Q: What does AM05 give for β-dipotassium chromate (remark: without LO-TO splitting)?
A: The maximum zone-center phonon frequency (no LO-TO splitting) is 953 cm-1.

Experiment gives EuTe (Fm-3m) a highest zone-centre phonon of 110 cm⁻¹ (at 5 K, by far-infrared transmission, on a film).
Task: estimate the vdW-DF2 result for rock salt europium monotelluride (remark: without LO-TO splitting).
Answer: maximum zone-center phonon frequency (no LO-TO splitting) 96 cm-1

In the lab, InSb (F-43m) shows a highest zone-centre phonon of 180 cm⁻¹ (zinc blende, Raman spectroscopy).
Task: estimate the HSE06+D3 result for zinc blende indium monoantimonide (F-43m) (remark: without LO-TO splitting).
Answer: maximum zone-center phonon frequency (no LO-TO splitting) 188 cm-1

Experiment gives BaSe (Fm-3m) a highest zone-centre phonon of 100 cm⁻¹ (infrared reflection TO mode).
Q: What does PBE+D3 give for rock salt barium monoselenide (remark: without LO-TO splitting)?
A: The maximum zone-center phonon frequency (no LO-TO splitting) is 108 cm-1.

Measurements on AlN (F-43m) find a highest zone-centre phonon of 646 cm⁻¹ (film, infrared spectroscopic ellipsometry).
Task: estimate the PET-OMat, harmonic, on a structure that the potential relaxed and DFT didn't result for aluminium nitride (F-43m) (remark: without LO-TO splitting).
Answer: maximum zone-center phonon frequency (no LO-TO splitting) 635 cm-1

Task: estimate the r2SCAN0 result for Aurivillius-phase strontium bismuth niobium oxide (Cmc2_1) (remark: without LO-TO splitting).
Answer: maximum zone-center phonon frequency (no LO-TO splitting) 930 cm-1

When BiSbO4 (C2/c) is measured, the highest zone-centre phonon is 783 cm⁻¹ (powder, Raman).
Q: What does PBEsol, harmonic, on the crystal relaxed again in that give for kyawthuite (bismuth antimonate) (C2/c) (remark: without LO-TO splitting)?
A: The maximum zone-center phonon frequency (no LO-TO splitting) is 734 cm-1.

Task: estimate the vdW-DF-cx result for potassium lead chloride (P2_1/c) (remark: it relaxed far from the starting structure; without LO-TO splitting).
Answer: maximum zone-center phonon frequency (no LO-TO splitting) 214 cm-1

Task: estimate the r2SCAN+D4 result for alpha-potassium lutetium double tungstate (remark: without LO-TO splitting).
Answer: maximum zone-center phonon frequency (no LO-TO splitting) 944 cm-1

Experimentally, SrF2 (Fm-3m) has a highest zone-centre phonon of 383 cm⁻¹ (fluorite, 300 K).
Task: estimate the optB88-vdW result for cubic SrF2 (Fm-3m) (remark: without LO-TO splitting).
Answer: maximum zone-center phonon frequency (no LO-TO splitting) 286 cm-1

Experimentally, NbC (Fm-3m) has a zone-centre TO phonon of 17 THz, or 567 cm⁻¹ (zone-centre optical mode, TO and LO not distinguished).
Task: estimate the revTPSS result for cubic columbium carbide (remark: without LO-TO splitting).
Answer: maximum zone-center phonon frequency (no LO-TO splitting) 547 cm-1

Experimentally, MgWO4 (P2/c) has a highest zone-centre phonon of 916.8 cm⁻¹ (wolframite, single crystal, Raman scattering).
Task: estimate the r2SCAN, harmonic result for wolframite-type MgWO4 (P2/c) (remark: without LO-TO splitting).
Answer: maximum zone-center phonon frequency (no LO-TO splitting) 921 cm-1

When CuGaS2 (I-42d) is measured, the highest zone-centre phonon is 372 cm⁻¹ (chalcopyrite, Raman spectroscopy).
Task: estimate the vdW-DF3-opt2 result for chalcopyrite copper thiogallate (remark: without LO-TO splitting).
Answer: maximum zone-center phonon frequency (no LO-TO splitting) 347 cm-1

In the lab, CaO (Fm-3m) shows a highest zone-centre phonon of 295 cm⁻¹ (infrared dielectric response).
Q: What does revPBE+D3 give for rock salt burnt lime (remark: without LO-TO splitting)?
A: The maximum zone-center phonon frequency (no LO-TO splitting) is 280 cm-1.

Task: estimate the HSE06+D3 result for chalcopyrite silver gallium ditelluride (remark: without LO-TO splitting).
Answer: maximum zone-center phonon frequency (no LO-TO splitting) 218 cm-1

Experimentally, RuO2 (P42/mnm) has a highest zone-centre phonon of 716 cm⁻¹ (rutile, single crystal, B2g, highest of Raman-active modes only, Raman scattering).
Task: estimate the vdW-DF3-opt2 result for rutile ruthenia (remark: without LO-TO splitting).
Answer: maximum zone-center phonon frequency (no LO-TO splitting) 705 cm-1

Experiment gives MnTiO3 (R-3) a highest zone-centre phonon of 684 cm⁻¹ (ilmenite, ceramic, 300 K, Raman spectroscopy).
Q: What does RPBE give for manganese metatitanate-I (remark: without LO-TO splitting)?
A: The maximum zone-center phonon frequency (no LO-TO splitting) is 622 cm-1.

Q: What does PBEsol, harmonic, on the crystal relaxed again in that give for YBCO (Ba2YCu3O7) (remark: without LO-TO splitting)?
A: The maximum zone-center phonon frequency (no LO-TO splitting) is 580 cm-1.

Measurements on BaWO4 (I41/a) find a highest zone-centre phonon of 926 cm⁻¹ (scheelite, single crystal, 300 K, Raman scattering).
Task: estimate the BEEF-vdW result for scheelite-type BaWO4 (I41/a) (remark: without LO-TO splitting).
Answer: maximum zone-center phonon frequency (no LO-TO splitting) 903 cm-1

In the lab, MnF2 (P42/mnm) shows a highest zone-centre phonon of 476 cm⁻¹ (rutile, single crystal, 298 K, B2g, highest Raman-active mode; infrared modes not listed, Raman scattering).
Task: estimate the PBE+U result for rutile manganous fluoride (remark: without LO-TO splitting).
Answer: maximum zone-center phonon frequency (no LO-TO splitting) 443 cm-1

In the lab, Ta3N5 (orthorhombic Ta3N5, Cmcm) shows a highest zone-centre phonon of 910 cm⁻¹ (film, 300 K, Raman spectroscopy).
Q: What does r2SCAN, harmonic give for anosovite-type tritantalum pentanitride (remark: without LO-TO splitting)?
A: The maximum zone-center phonon frequency (no LO-TO splitting) is 898 cm-1.

Experiment gives BaMnO3 (P63mc) a highest zone-centre phonon of 660 cm⁻¹ (single crystal, 295 K, Raman).
Task: estimate the revPBE+D3 result for barium manganese trioxide (P6_3mc) (remark: without LO-TO splitting).
Answer: maximum zone-center phonon frequency (no LO-TO splitting) 648 cm-1

Experimentally, ZnS (F-43m) has a highest zone-centre phonon of 276.9 cm⁻¹ (inelastic neutron scattering at room temperature).
Task: estimate the rVV10 result for zinc blende ZnS (F-43m) (remark: without LO-TO splitting).
Answer: maximum zone-center phonon frequency (no LO-TO splitting) 259 cm-1

As measured, InP (F-43m) has a highest zone-centre phonon of 305 cm⁻¹ (zinc blende, single crystal, 300 K, Raman scattering).
Q: What does PET-OMAD, harmonic, on a structure that the potential relaxed and DFT didn't give for zinc-blende InP (F-43m) (remark: without LO-TO splitting)?
A: The maximum zone-center phonon frequency (no LO-TO splitting) is 295 cm-1.

Q: What does r2SCAN+D4 give for copper iron disulfide (I-42d) (remark: without LO-TO splitting)?
A: The maximum zone-center phonon frequency (no LO-TO splitting) is 368 cm-1.

As measured, MnO (Fm-3m) has a highest zone-centre phonon of 292 cm⁻¹ (antiferromagnetic, rhombohedrally distorted rocksalt, single crystal, 5 K, far-infrared reflectivity).
Task: estimate the HSEsol result for rock salt manganous oxide (remark: without LO-TO splitting).
Answer: maximum zone-center phonon frequency (no LO-TO splitting) 259 cm-1

Experimentally, MoO3 (Pnma) has a highest zone-centre phonon of 992 cm⁻¹ (alpha, orthorhombic layered, 300 K, micro-Raman).
Task: estimate the r2SCAN+D3 result for orthorhombic molybdic anhydride (remark: D3 may have made this false; without LO-TO splitting).
Answer: maximum zone-center phonon frequency (no LO-TO splitting) 1061 cm-1

When CrN (Fm-3m) is measured, the highest zone-centre phonon is 403 cm⁻¹ (film, 300 K, far-infrared ellipsometry).
Q: What does r2SCANh give for rock-salt CrN (Fm-3m) (remark: without LO-TO splitting)?
A: The maximum zone-center phonon frequency (no LO-TO splitting) is 397 cm-1.

Task: estimate the PBE+D3 result for kalininite (zinc thiochromite) (remark: D3 may have made this false; without LO-TO splitting).
Answer: maximum zone-center phonon frequency (no LO-TO splitting) 380 cm-1

Task: estimate the rev-vdW-DF2 result for zircon-type ScPO4 (I41/amd) (remark: without LO-TO splitting).
Answer: maximum zone-center phonon frequency (no LO-TO splitting) 1046 cm-1

In the lab, BiTeI (P3m1) shows a highest zone-centre phonon of 150 cm⁻¹ (trigonal layered ambient-pressure phase, single crystal, polarised Raman spectroscopy).
Q: What does BLYP give for BiTeI (P3m1) (remark: it relaxed far from the starting structure; without LO-TO splitting)?
A: The maximum zone-center phonon frequency (no LO-TO splitting) is 135 cm-1.

Q: What does revTPSS give for tungsten tetrachloride oxide (I4) (remark: it relaxed far from the starting structure; without LO-TO splitting)?
A: The maximum zone-center phonon frequency (no LO-TO splitting) is 810 cm-1.